Computed values

Task: estimate the HSEsol result for MgCd<sub>3</sub>Te<sub>2</sub>S<sub>2</sub> (space group No. 42).
Answer: polycrystalline P-wave velocity 3.838 km s⁻¹, transverse wave speed c<sub>T</sub> in a polycrystalline solid 1.813 km s⁻¹ and Θ<sub>D</sub> (elastic) 198.9 K

Q: What does PET-OMat-S (machine-learned potential) give for Pb<sub>6</sub>S<sub>2</sub>TeSe<sub>3</sub> (space group No. 8)?
A: The arithmetic mean of the Voigt and Reuss shear moduli is 22.04 GPa, the VRH Young's modulus is 56.76 GPa, the highest zone-center phonon frequency of the computed cell is 183.3 1/cm, the excess enthalpy over a mechanical mixture of P-3m1 Pb<sub>3</sub>STe<sub>2</sub> and P-3m1 Pb<sub>3</sub>SSe<sub>2</sub> is 4.495 meV atom⁻¹, the ν<sub>VRH</sub> is 0.287 and the polycrystalline P-wave velocity is 3.088 km s⁻¹.

Task: estimate the LDA result for ScSnTe (space group No. 129).
Answer: V/N 23.4 Å3/atom

Task: estimate the PET-MAD-S 1.6 (machine-learned potential) result for Ag<sub>2</sub>CdThTe<sub>4</sub> (space group No. 10).
Answer: bulk modulus B<sub>0</sub> 42 GPa

Q: What does MACE-MPA-0+D3(BJ) (machine-learned potential) give for LiInS<sub>2</sub> (space group No. 166)?
A: The bulk modulus B<sub>0</sub> is 66 GPa.

Q: What does LDA give for Mn3RhAs (space group P-4m2) (remark: doubtful: it relaxed to a cell whose proportions differ from the given one's by over 8%)?
A: The density of electronic states g(E) within roughly 0.4 eV on either side of the Fermi level is 1.470 states/eV per atom and the maximum local spin moment is 0.440 μB.

Task: estimate the PBEsol result for MgTi<sub>2</sub>Ta (space group No. 65).
Answer: density of electronic states g(E) within roughly 0.2 eV on either side of the Fermi level 1.179 states/eV per atom, mean Fermi velocity ⟨v<sub>F</sub>⟩ 2.501 10⁵ m/s, arithmetic mean of the Voigt and Reuss shear moduli 38.80 GPa, VRH Young's modulus 102.7 GPa, Drude plasma energy ħω_p averaged over directions 3.995 eV and direction-averaged resistivity scaling figure of merit (ρ<sub>0λ</sub>) 10.62 10⁻¹⁶ Ω m²

Q: What does rVV10 give for MgPtPd<sub>2</sub> (space group No. 123)?
A: The density of electronic states g(E) within roughly 0.2 eV on either side of the Fermi level is 1.048 states/eV per atom and the mean Fermi velocity ⟨v<sub>F</sub>⟩ is 3.525 10⁵ m/s.

Task: estimate the TASK result for RuAl2 (space group I4/mmm).
Answer: calculated band-gap energy 0.00 eV
Experiment gives RuAl2 (Fddd) a band gap of 0.3 eV (polycrystal, 95% dense, Arrhenius fit of resistivity above 500 K).

Task: estimate the vdW-DF3-opt1 result for H<sub>5</sub>NBr<sub>2</sub> (space group No. 44).
Answer: V/N 15.3 Å3/atom

Task: estimate the MACE-MPA-0 (machine-learned potential) result for Sc<sub>2</sub>TiGaC (space group No. 123) (remark: without LO-TO splitting).
Answer: ω<sub>max</sub>(Γ) 447 1/cm

Q: What does HSE06 give for Cu<sub>2</sub>HgSiS<sub>4</sub> (space group No. 7) (remark: without LO-TO splitting)?
A: The ω<sub>max</sub>(Γ) is 526 1/cm.

Task: estimate the r2SCAN result for MgCd3S2Se2 (space group Pm).
Answer: conduction-band effective mass 0.16 m_e

Q: What does r2SCAN give for HfPtSi (space group No. 216)?
A: The ΔE<sub>f</sub> is -1.13 eV/atom.

Task: estimate the PBEsol+D3 result for AgInSe<sub>2</sub> (space group No. 160) (remark: doubtful: it includes the strain energy of another functional's geometry).
Answer: ΔE<sub>f</sub> -0.29 eV/atom
When AgInSe2 (I-42d) is measured, the formation enthalpy is -241.8 kJ/mol.

Q: What does PBEsol give for Nb<sub>2</sub>MoCo (space group No. 123) (remark: without LO-TO splitting)?
A: The ω<sub>max</sub>(Γ) is 242 1/cm.

Q: What does r2SCAN give for Y<sub>2</sub>In<sub>2</sub>BN<sub>5</sub> (space group No. 166)?
A: The conduction-band effective mass is 0.17 m_e.

Task: estimate the optPBE-vdW result for Co2NiSn2 (space group R3m).
Answer: V/N 15.1 Å3/atom

Task: estimate the N12 result for KLiO (space group No. 64) (+1.5% shear strain between [100] and [010]).
Answer: calculated band-gap energy 2.72 eV

Q: What does HSE06 give for Ti<sub>4</sub>Cr<sub>4</sub>C<sub>3</sub>N (space group No. 107)?
A: The V/N is 10.5 Å3/atom.

Task: estimate the optB88-vdW result for HfTiSe<sub>2</sub>Te<sub>2</sub> (space group No. 156) (+1% biaxial strain in the (0001) plane).
Answer: density of electronic states g(E) within roughly 0.2 eV on either side of the Fermi level 0.296 states/eV per atom, elastic strain energy 1.517 meV atom⁻¹ and half-trace of the in-plane stress tensor (compression negative) 1.030 GPa

Task: estimate the LDA result for MgPtTe (space group F-43m).
Answer: V/N 20.5 Å3/atom

Q: What does HISS+SOC give for TaNb<sub>2</sub>S<sub>2</sub>Se<sub>4</sub> (space group No. 156)?
A: The density of electronic states g(E) within roughly 0.2 eV on either side of the Fermi level is 0.501 states/eV per atom.

Q: What does MS2 give for SrPtH4 (space group Immm) (remark: doubtful)?
A: The hole effective mass m<sub>h</sub>* harmonically averaged over directions is 1.195 m_e.